{"formula": "β-MoGe2", "xc": "PET-MAD-S 1.6 (machine-learned potential)", "remark": "without LO-TO splitting", "highest zone-center phonon [cm-1]": 252}
{"formula": "Sr2AsBr", "sg": "R-3m", "xc": "PET-OMAD-S (machine-learned potential)", "lowest optical phonon at the zone centre (negative if imaginary) [cm⁻¹]": 66.18}
{"formula": "lime (CaO)", "xc": "SOGGA", "volume [Å³/atom]": 13.6, "measured": "volume 13.97 Å³/atom (293 K, diffraction)"}
{"formula": "SnCdPb4Se6", "sg": "P-3m1", "xc": "PET-MAD-S 1.6 (machine-learned potential)", "elastic constant C44 [GPa]": 29.85, "Poisson's ratio (Hill average)": 0.318, "longitudinal speed of sound in a polycrystal [km/s]": 3.216, "transverse speed of sound in a polycrystal [km/s]": 1.662, "elastic Debye temperature [K]": 182.3}
{"formula": "ordered Ga0.25Al0.75N", "sg": "P-4m2", "case": "(001) plane strained biaxially by -3.6%", "xc": "PET-OMAD-S+D3(BJ) (machine-learned potential)", "energy relative to the unstrained cell [meV/atom]": 25.02, "mean in-plane stress, positive in tension [GPa]": -11.03}
{"formula": "ZnSe", "sg": "P3m1", "xc": "DFT-r2SCAN", "volume [Å³/atom]": 22.7, "measured": "ZnSe (F-43m): volume 22.55 Å³/atom (diffraction)"}
{"formula": "orthorhombic CuGeO3", "sg": "Pmma", "case": "-0.5% biaxial strain in the (001) plane", "xc": "PBEsol+SOC", "remark": "not the ground state", "largest spin moment on one atom [μB]": 0.612, "largest orbital moment on one atom, in size [μB]": 0.056}
{"formula": "ordered Ge0.5Si0.5S2", "sg": "I-4", "xc": "PET-OMAD-S (machine-learned potential)", "shear modulus (Hill average) [GPa]": 18.42, "Young's modulus (Hill average) [GPa]": 44.94, "elastic constant C11 [GPa]": 51.11, "elastic constant C12 [GPa]": 4.65, "elastic constant C13 [GPa]": 22.06, "elastic constant C33 [GPa]": 41.82}
{"formula": "spinel Ga2ZnO4", "sg": "Fd-3m", "case": "+1.5% uniaxial strain parallel to [110]", "xc": "GFN1-xTB (tight binding)", "volume [Å³/atom]": 11.8}
{"formula": "NiAl2Si", "sg": "P63/mmc", "case": "constrained to the Mg2NiSi lattice", "xc": "DFT (LDA)", "theoretical band gap [eV]": 0.00}
{"formula": "LiIBr2", "sg": "P63/mmc", "xc": "DFT (LDA)", "remark": "without LO-TO splitting", "highest zone-center phonon [cm-1]": 288}
{"formula": "B3GaP4", "sg": "P3m1", "xc": "DFT-PBEsol", "density of states within about 0.2 eV of the Fermi level [states/eV per atom]": 0.111}
{"formula": "ZnPtSr", "sg": "P4/nmm", "xc": "sX-LDA", "density of states within about 0.2 eV of the Fermi level [states/eV per atom]": 0.305}
{"formula": "Hg7S2Se2Te3", "sg": "C2/m", "xc": "MS1", "remark": "doubtful: it includes the strain energy of another functional's geometry", "formation energy [eV/atom]": -0.02}
{"formula": "TiSiO4", "sg": "I-4m2", "xc": "M06-2X", "theoretical band gap [eV]": 9.48}
{"formula": "ZrBaO3", "sg": "I4/mcm", "case": "under +3% shear between [110] and [001]", "xc": "DFT-PBEsol", "energy relative to the unstrained cell [meV/atom]": 3.157, "shear stress [GPa]": 2.408}